Computed values

When L12 PuPd3 in Pm-3m is calculated with OFR2 (remark: not the ground state; doubtful: the cell isn't fully relaxed), the cell volume per atom is 16.8 Å^3/atom. Experiment gives it a volume of 16.94 Å³/atom (diffraction). When Al4RuRh2 in R3m (biaxial ε_∥ = +1%, (0001) plane) is calculated with HISS, the theoretical VBM–CBM gap is 0.00 eV.